Formula & Symmetry & Case & Theory & Remark & Result & experiment \\
\hline
indium(II) sulfide & P-6m2 & - & HSE06@PBE & - & calculated band gap 1.46 eV & InS (Pnnm): band gap 1.9 eV (single crystal, 300 K, optical measurements) \\
SnSi₂O₆ & C2 & -0.8% biaxial strain in the (001) plane & DFT (PBE) & - & energy relative to the unstrained structure 0.496 meV per atom; average in-plane stress (tensile positive) -0.477 GPa & - \\
Ga₂PAs & P3m1 & - & PET-OMat-S (machine-learned potential) & - & bulk modulus K 66 GPa & - \\
HfMoN₂ & P-6m2 & - & WC & - & formation energy from the elements -1.27 eV atom⁻¹ & - \\
Cu2ZnSnS4 & I-42m & -1.6% uniaxial strain along [001] & DFT (PBEsol) & - & atomic volume 19.4 A^3/atom & unstrained Cu2ZnSnS4 (I-4): volume 20.02 Å³/atom (293 K, diffraction) \\
BaMn2As2 & I4/mmm & -1% biaxial strain in the (001) plane & DFT (PBEsol) & doubtful & density of states N(E) averaged over approximately EF ± 0.2 eV 0.245 states/eV per atom & - \\
CsFeNb₂O₇ & Pmc2₁ & - & PBE+U & - & formation energy from the elements -2.58 eV atom⁻¹ & - \\
CoFe & Cmm2 & +1.5% biaxial strain in the (010) plane & DFT (PBEsol) & - & atomic volume 11.1 A^3/atom & unstrained CoFe (Pm-3m): volume 11.66 Å³/atom (diffraction) \\